{"compound": "Rb2SbScTe4", "space_group": "#10", "method": "r²SCAN", "cell parameter a [angstrom]": 7.730, "unit cell dimension b [angstrom]": 4.420, "length of lattice vector c [angstrom]": 8.824, "volumetric mass density [g/cm3]": 4.873, "mean NN distance [angstrom]": 3.164, "interaxial angle β in the conventional cell [degrees]": 106.6}
{"compound": "TiBi2ScO6", "space_group": "R3", "method": "r²SCAN", "atomic volume [A^3/atom]": 12.9}
{"compound": "Ru", "space_group": "#225", "system": "-1% biaxial strain in the (111) plane", "method": "MACE-MPA-0 (machine-learned potential)", "E_strain [meV per atom]": 6.988, "average in-plane stress (tensile positive) [GPa]": -8.165}
{"compound": "O8S2Sn", "space_group": "#12", "system": "at 2 GPa", "method": "rev-vdW-DF2", "atomic volume [A^3/atom]": 12.3}
{"compound": "Cu2GaVS4", "space_group": "I-4", "method": "r²SCAN", "volumetric mass density [g/cm3]": 4.173, "mean NN distance [angstrom]": 2.295, "cell parameter a [angstrom]": 5.300, "length of lattice vector c [angstrom]": 10.65, "mean distance d_avg of the 4 nearest atoms from the V site [angstrom]": 2.316}
{"compound": "Nb-Ni-Pd compound NbNiPd", "space_group": "#59", "method": "GGA-PBEsol", "DOS within ~0.4 eV of EF [states/eV per atom]": 0.696}
{"compound": "C6HI2N3O6", "space_group": "#5", "method": "rVV10", "minimum optical phonon frequency ω_min at the Γ point (imaginary modes negative) [cm⁻¹]": 42.99}
{"compound": "LaFCl2", "space_group": "R3m", "system": "+0.5% uniaxial strain along [1-100]", "method": "HSE06+D3", "average electron effective mass [m_0]": 1.27}
{"compound": "Pt-Al compound Pt5Al3", "space_group": "#65", "method": "MACE-MPA-0 (machine-learned potential)", "minimum optical phonon frequency ω_min at the Γ point (imaginary modes negative) [cm⁻¹]": 35.06}
{"compound": "Hf7Co6", "space_group": "R-3m", "system": "on the lattice of Nb7Co6", "method": "HSE", "calculated E_gap [eV]": 0.00}
{"compound": "HfNb3N2 (hafnium niobium nitride)", "space_group": "#99", "system": "on the lattice of HfW3N2", "method": "HSE", "DOS within ~0.2 eV of EF [states/eV per atom]": 0.475}
{"compound": "delafossite PdCoO2", "space_group": "R-3m", "system": "-2% uniaxial strain along [0001]", "method": "r2SCAN+SOC", "calculated E_gap [eV]": 0.00, "measured": "unstrained PdCoO2 (R-3m): band gap = 0 eV (a metal, no gap)"}